Calculated properties

Compound  Space group  Case  Method  Remark  Result  lab value
Mg2Sc3AlO8  R-3m  -  PBEsol  -  static dielectric constant κ 13.5  -
Ba2Br5  Ibam  biaxially strained by -2.25% in the (001) plane, cell otherwise fixed  HSE06  -  density of states within about 0.4 eV of the Fermi energy 0.173 states/eV per atom; E_strained − E_unstrained 6.256 meV/atom; direction-averaged in-plane stress σ_ip (positive for tension) -1.433 GPa  -
Cu2SiTe2S  Cm  -  r2SCAN+D4  -  mean atomic volume 22.5 Å3/atom  -
SrPd2Pt2Ag  Imm2  -  r2SCAN+SOC  -  mean atomic volume 18.4 Å3/atom  -
Pb2MgSn2S5  R-3m  -  HISS  -  computed E_g 0.44 eV  -
FeIr2Cd3  P4/mmm  -  BEEF-vdW  not the ground state  magnetic moment 0.52 Bohr magnetons per atom  -
Ca5B3O9F  Cm  uniaxial strain ∥ [010]: +0.75%  HSE06  -  computed smallest direct gap 6.045 eV  -
Na4Br2IClF4  Amm2  -  PBEsol  -  heat of formation -1.80 eV/atom  -
r-boron nitride  -  at 1.5 GPa  GFN1-xTB (tight binding)  -  mean atomic volume 8.5 Å3/atom  BN (F-43m) at ambient pressure: volume 5.91 Å³/atom (diffraction)
Co3Al2Ge2  Immm  on the lattice of Co3Ga2Ge2  r2SCAN  -  density of states within about 0.2 eV of the Fermi energy 0.434 states/eV per atom  -
Cs2BaCd2Se4  C2/m  uniaxial strain ∥ [100]: +1.2%  HSE06  -  computed smallest direct gap 2.391 eV  -
TiAuGa  F-43m  lattice fixed to that of HfAuGa  HSE06  -  computed E_g 0.88 eV  -